{"compound": "orthorhombic ThSF₂", "space_group": "Pmmn", "method": "SevenNet-l3i5 (machine-learned potential)", "volume per atom [Å3/atom]": 16.4}
{"compound": "Sn4Si9C", "space_group": "Cm", "method": "PET-MAD-S 1.6 (machine-learned potential)", "volume per atom [Å3/atom]": 21.7}
{"compound": "cubic AuSnSb", "space_group": "P2₁3", "method": "r²SCAN", "volume per atom [Å3/atom]": 24.9}
{"compound": "orthorhombic U₂TlSe₆", "space_group": "Immm", "system": "(001) biaxial strain, ε = +1.2%", "observed": "unstrained U2TlSe6 (Immm): volume 26.97 Å³/atom (100 K, diffraction)", "method": "PBEsol", "volume per atom [Å3/atom]": 25.8}